{"formula": "Sc4MnRuIn2", "sg": "No. 123", "xc": "r2SCAN meta-GGA", "ΔH_f [eV per atom]": -0.40}
{"formula": "Ta2SiO7", "sg": "No. 13", "xc": "r2SCAN+rVV10", "V/N [Å³/atom]": 11.9}
{"formula": "CuIn3Te5", "sg": "No. 156", "xc": "r2SCAN+rVV10", "V/N [Å³/atom]": 32.3}
{"formula": "Cu2MoTe5", "sg": "No. 2", "xc": "r2SCAN+rVV10", "crystallographic density D_x [g/cm^3]": 6.93, "decomposition energy (negative if stable) [meV per atom]": 37, "cohesion energy [eV per atom]": 3.46, "total DOS at the Fermi energy [per eV per atom]": 0.27}
{"formula": "HfMoO4", "sg": "P4/mmm", "xc": "r2SCAN+U", "magnetic moment per atom [μ_B/atom]": 0.00}
{"formula": "CuFeBr4", "sg": "No. 112", "xc": "r2SCAN+U+rVV10", "V/N [Å³/atom]": 27.7}
{"formula": "Ca5GeP2", "sg": "No. 119", "xc": "r2SCAN meta-GGA", "magnetic moment per atom [μ_B/atom]": 0.00}
{"formula": "Tl2Au4Se3", "sg": "No. 59", "xc": "optB86b-vdW", "V/N [Å³/atom]": 25.4}
{"formula": "pyrochlore-type La2Zr2O7", "xc": "r2SCAN meta-GGA", "V/N [Å³/atom]": 14.4, "observed": "volume = 14.35 Å³/atom (diffraction)"}
{"formula": "K2SrCdSb2", "sg": "No. 26", "xc": "HSE06 hybrid DFT", "calculated direct band gap [eV]": 0.90}
{"formula": "double perovskite La2NiIrO6", "xc": "r2SCAN+U", "crystallographic density D_x [g/cm^3]": 8.34, "decomposition energy (negative if stable) [meV per atom]": -4}
{"formula": "CuAl3Te5", "sg": "No. 1", "xc": "r2SCAN meta-GGA", "magnetic moment per atom [μ_B/atom]": 0.00}
{"formula": "Sr2FeAuS4", "sg": "No. 15", "xc": "r2SCAN meta-GGA", "magnetic moment per atom [μ_B/atom]": 0.00}
{"formula": "CoPb", "sg": "No. 194", "xc": "r2SCAN meta-GGA", "V/N [Å³/atom]": 19.2}
{"formula": "SrIF", "sg": "P4/nmm", "xc": "HSE06 hybrid DFT", "calculated direct band gap [eV]": 5.53}
{"formula": "Zr(HPO4)F2", "sg": "No. 2", "xc": "diffusion Monte Carlo on cohesion (with LDA's fixed nodes, against r2SCAN+rVV10)", "DMC correction to the cohesive energy [eV per atom]": -0.12}
{"formula": "CaMnO(SeO3)", "sg": "No. 14", "xc": "r2SCAN+U", "largest site-resolved magnetic moment [μB]": 4.01, "μ_0M [T]": 0.00, "energetic preference for ferromagnetism over the lowest-lying alternative ordering [meV per magnetic atom]": -62}
{"formula": "Mg2AsN3", "sg": "Cmc21", "xc": "HSE06 hybrid DFT", "ΔH_f [eV per atom]": -0.54}
{"formula": "Sc2SnSiSe6", "sg": "C2/c", "xc": "r2SCAN+rVV10", "V/N [Å³/atom]": 27.1}
{"formula": "Mn2BN", "sg": "No. 187", "case": "double counting: fixed, bands: pbesol, kelvin: 600", "xc": "PBEsol+DMFT at 600 K with a fixed double counting", "spectral weight on magnetic ions normalised to the total at the poorer edge of the DMFT energy gap, assigned 0 if there is no gap or a broad band sets it [%]": 0.00}
{"formula": "(ClO2F)2·HF", "sg": "No. 1", "xc": "r2SCAN+rVV10", "V/N [Å³/atom]": 14.3}
{"formula": "BiP2O6F", "sg": "No. 4", "xc": "r2SCAN+rVV10", "magnetic moment per atom [μ_B/atom]": 0.00}
{"formula": "YWO4", "sg": "No. 11", "xc": "r2SCAN+U", "V/N [Å³/atom]": 13.6}
{"formula": "BiScSnO5", "sg": "No. 15", "xc": "r2SCAN+rVV10", "magnetic moment per atom [μ_B/atom]": 0.00}
{"formula": "Mn3Fe9O16", "sg": "No. 6", "xc": "r2SCAN+U", "ΔH_f [eV per atom]": -1.78}
{"formula": "Mn5SiO12(100)", "sg": "No. 65", "xc": "r2SCAN+U", "specific surface energy [J m-2]": 1.16}
{"formula": "BaSi(PO4)2", "sg": "No. 12", "xc": "diffusion Monte Carlo on cohesion (with LDA's fixed nodes, against r2SCAN+rVV10)", "DMC correction to the cohesive energy [eV per atom]": -0.11}
{"formula": "CuSO4·5H2O", "sg": "P-1", "xc": "r2SCAN+rVV10", "crystallographic density D_x [g/cm^3]": 2.39, "decomposition energy (negative if stable) [meV per atom]": -2, "cohesion energy [eV per atom]": 3.82, "observed": "density = 2.28 g/cm³ (chalcanthite, 298 K)"}
{"formula": "BiInS2(11-1)", "sg": "No. 11", "xc": "r2SCAN+rVV10", "specific surface energy [J m-2]": 0.34}
{"formula": "MnFeSe2I", "sg": "C2/m", "xc": "r2SCAN+rVV10", "V/N [Å³/atom]": 25.1}
{"formula": "Fr4SrCdPo4", "sg": "No. 23", "case": "compare: mixture", "xc": "RPBE", "RPBE equilibrium volume [Å³/atom]": 60.24, "RPBE formation energy [eV per atom]": -0.904}
{"formula": "Co13Pt3", "sg": "No. 25", "xc": "r2SCAN meta-GGA", "shear modulus μ [GPa]": 89, "elastic modulus [GPa]": 236}